First-principles data

We ran r2SCAN on ZrReGe (space group P6̄2m, #189) and found that its cell volume per atom is 17 Å3/atom. When Ga₇AlAs₈ (space group F4̄3m, #216) is calculated with HSE06, the net magnetic moment μ is 0.0 μ_B/atom. When LuGaO3 (space group P63cm) is calculated with a switching path (energies and Berry phases in r2SCAN+rVV10), the ideal switching field is 11.1 MV/cm. When HfVB₄ (space group P6/mmm, #191) is calculated with PBEsol, the logarithmically averaged phonon energy ħω_log is 40.2 meV and the λ × mean-squared phonon energy is 919 meV². We ran r2SCAN on BaSr₃Ti₄O₁₂(112) surface (space group I4mm, #107) and found that its E_surf is 1.2 J m-2. We ran r2SCAN+rVV10 on monazite-type SrSeO₄ and found that its cell volume per atom is 14 Å3/atom. When it is measured, the volume is 14.52 Å³/atom (diffraction). When Al₈SbAs₇ (space group F4̄3m, #216) is calculated with r2SCAN, the cell volume per atom is 24 Å3/atom. When SrBi2O(BO3)2 (space group P63/m) is calculated with G0W0@r2SCAN (with r2SCAN's spin-orbit coupling added), the smallest direct bandgap in single-shot GW (G₀W₀) with spin–orbit effects is 3.97 eV and the calculated difference between the direct and fundamental band gaps (G0W0+SOC) is 0.00 eV. When Ag₂HgSiTe₄ (space group I4̄, #82) (temperature: 300) is calculated with PBEsol, the phonon contribution to the thermal conductivity along c at 300 K (Peierls–Boltzmann equation, GGA-PBEsol) is 0.69 W/(m K). We ran r2SCAN on Y₂AsBr₂ (space group R3̄m, #166) (spin-orbit: if heavy) and found that its r2SCAN square-wire resistivity ρ (w = 8 nm, T = 300 K, any SOC correction included) is 38.3 μΩ·cm. We ran r2SCAN+rVV10 on In₂Te(022̄1) surface (space group P3̄m1, #164) and found that its work function Φ is 3.8 eV. When Ga₂GeTe (space group I4̄2d, #122) is calculated with r2SCAN, the r2SCAN λep at a hole doping of 0.1 h⁺/atom is 0.45, the r2SCAN ωln for hole doping of 0.1 per atom is 12.9 meV, the superconducting Tc from an anisotropic r2SCAN calculation at a hole concentration of 0.1 per atom is 0.9 K and the SC transition temperature (r2SCAN, hole-doped, 0.1 h⁺/atom) is 0.9 K.